formula; symmetry; method; cell volume per atom [Å³/atom]; expt.
orthorhombic SnRuEr; Pnma, no. 62; GGA-PBE; 21; -
TlBiTeI2; P21/m; rev-vdW-DF2; 40; -
KCu2VSe4; Pma2; r²SCAN+rVV10; 26; KCu2VSe4 (Ama2): volume 24.37 Å³/atom (293 K, diffraction)
Ta5Co3; I4/mcm; GGA-PBE; 15; -
monoclinic Li3Mn2P3O12; Cc, no. 9; r²SCAN+U; 11; -
rhombohedral ordered BaTe0.8S0.2; R-3m, no. 166; GGA-PBE; 42; -
β-Y2NCl3; -; r²SCAN; 23; volume 21.86 Å³/atom (diffraction)
rhombohedral PtCs3I; R-3, no. 148; GGA-PBE; 60; -